Computed values

| crystal | symmetry | case | measured | functional | remark | result |
|---|---|---|---|---|---|---|
| As3Ga7P4 | Cm | - | - | PET-OMAD-S (machine-learned potential) | - | shear modulus (Hill average) 41.66 GPa; Young's modulus (Hill average) 104.7 GPa |
| GaTa2 | P63/mmc | - | - | GGA-PBE | - | density 14.01 g/cm³; mean distance to the nearest neighbour 2.701 Å; lattice constant a 4.640 Å; lattice constant c 5.489 Å; mean distance from the Ta site to its first shell of neighbours 2.928 Å |
| Hf2N2Se | P-3m1 | same cell size and shape as Hf2N2S | - | GGA-PBEsol | - | elastic constant C13 133.6 GPa; elastic constant C33 332.8 GPa; elastic constant C44 130.9 GPa; Poisson's ratio (Hill average) 0.293; longitudinal speed of sound in a polycrystal 5.604 km/s; transverse speed of sound in a polycrystal 3.030 km/s |
| Al2B2N3P | Pmm2 | - | - | GGA-PBE | - | density of states within about 0.2 eV of the Fermi level 0.165 states/eV per atom |
| As2Bi2NaSc | Pm | same cell size and shape as NaScBi2Sb2 | - | GGA-PBEsol | doubtful | density of states at the Fermi level 0.556 states/eV per atom |
| Sr3Ru2O7 | I4/mmm | -3.6% uniaxial strain along [001] | unstrained Sr3Ru2O7 (I4/mmm): volume 12.96 Å³/atom (diffraction) | GGA-PBEsol | - | volume 12.7 Å³ per atom |
| N2OSiZr | Cc | - | - | GGA-PBE | - | mean distance from the Zr site to its 4 nearest neighbours 2.085 Å |
| SeTeW | - | freestanding sheet | - | r2SCAN+D3(BJ) | - | lowest optical phonon at the zone centre (negative if imaginary) 141.6 cm⁻¹ |
| ordered Si0.375Ge0.625 | P-43m | -1% biaxial strain parallel to (001) | - | Tersoff (force field) | - | lowest optical phonon at the zone centre (negative if imaginary) 168.4 cm⁻¹ |
| CoNiPt | P3m1 | uniaxial strain ε = +0.75% along [11-20] | - | SevenNet-l3i5 (machine-learned potential) | - | energy relative to the unstrained cell 0.332 meV/atom; uniaxial stress, positive in tension 1.061 GPa |
| Zr2GeSiO8 | R3m | - | - | rigid-ion Morse (force field) | - | volume 25.5 Å³ per atom |
| half-Heusler HfPtGe | F-43m | - | - | rSCAN | - | bulk modulus 166 GPa |
| C3Ta2Zr | C2/m | ordered C2/m structure with 50% unlike-atom pairs | - | GGA-PBEsol | - | formation energy -0.78 eV per atom |
| ordered Cd0.2Mg0.8S | R3m | - | - | SevenNet-0 (machine-learned potential) | - | bulk modulus 53 GPa |
| Ba5CrO15Ti4 | Cmmm | - | - | PBE+U | - | volume 13.0 Å³ per atom |
| Ag3As2Ca3P | P-6 | -2.4% biaxial strain parallel to (0001) | - | r2SCAN+D3(BJ)-ATM | - | volume 19.9 Å³ per atom |
| B20 GeRu | - | - | - | MACE-MPA-0 (machine-learned potential) | - | bulk modulus 174 GPa |
| Ag4I5Na | C2/m | - | - | GGA-PBE | - | hole mass (harmonic mean over directions) 0.538 m_e |
| AlAs3B2 | P-3m1 | at 0.5 GPa | - | PBE+D3(BJ) | - | change in volume -0.790 % |
| PbSe2Te2Ti | - | freestanding sheet | - | r²SCAN | - | density of states within about 0.2 eV of the Fermi level 0.497 states/eV per atom |
| spinel MgRh2O4 | Fd-3m | - | - | GGA-PBE | - | lowest optical phonon at the zone centre (negative if imaginary) 172.3 cm⁻¹; birefringence (extraordinary less ordinary index) 0.000 |
| SnSi3O8 | P2/m | -0.75% uniaxial strain along [001] | - | r²SCAN | - | hole mass (harmonic mean over directions) 1.320 m_e; energy relative to the unstrained cell 0.468 meV/atom; uniaxial stress, positive in tension -2.139 GPa |
| As3MoV | C2/m | - | - | GGA-PBE | - | lattice constant a 13.35 Å; lattice constant b 3.212 Å; lattice constant c 9.701 Å; β of the conventional cell 125.0 ° |
| TlGaSSe | - | sheet | - | GGA-PBE | - | calculated band gap 1.43 eV |
| InAlPAs | Pmm2 | +4.5% shear strain between [100] and [001] | - | rSCAN | - | electron effective mass 0.30 electron masses |
| BiSe4V | P21/m | initialized in the P21/m phase | - | PBE+D3(BJ) | - | volume 28.1 Å³ per atom |
| ReS4V | P-6m2 | same cell size and shape as MoReS4 | - | r2SCAN+rVV10 | - | density of states within about 0.2 eV of the Fermi level 0.537 states/eV per atom; spin polarisation near the Fermi level 4.45 %; largest spin moment on one atom 0.842 μB |
| face-centered cubic Co | - | - | Young's modulus 199.7 GPa (β (fcc), 298 K), C11 225 GPa (298 K), C12 160 GPa (298 K), Poisson's ratio 0.337 (β (fcc), 298 K); Co (hcp, P63/mmc): longitudinal speed of sound 5798 m/s (polycrystal) | GGA-PBE | doubtful | density of states within about 0.2 eV of the Fermi level 1.189 states/eV per atom; Young's modulus (Hill average) 261.5 GPa; elastic constant C11 291.3 GPa; elastic constant C12 170.5 GPa; Poisson's ratio (Hill average) 0.293; longitudinal speed of sound in a polycrystal 6.202 km/s |
| Hf3N2O3 | Cmcm | at 6 GPa | - | MACE-MPA-0 (machine-learned potential) | - | volume 13.7 Å³ per atom |
| Tl3CrF6 | Fm-3m | - | a = 8.98 Å (cubic high-temperature form) | PBE+U | - | lattice constant a 9.182 Å |
| KNbSe2 | P63/mmc | -1% biaxial strain parallel to (0001) | unstrained KNbSe2 (P63/mmc): a = 3.48, c = 17.04 Å (diffraction) | GGA-PBE | - | lattice constant a 3.589 Å; lattice constant c 16.43 Å; density 5.254 g/cm³; mean distance to the nearest neighbour 2.786 Å; shortest distance from Se to its first shell of neighbours 2.640 Å; longest distance from Se to its first shell of neighbours 2.640 Å |
| ordered CdS0.5Se0.5 | P-6m2 | +2.4% biaxial (0001) strain at constant perpendicular cell length | - | GGA-PBEsol | - | lowest optical phonon at the zone centre (negative if imaginary) 46.52 cm⁻¹ |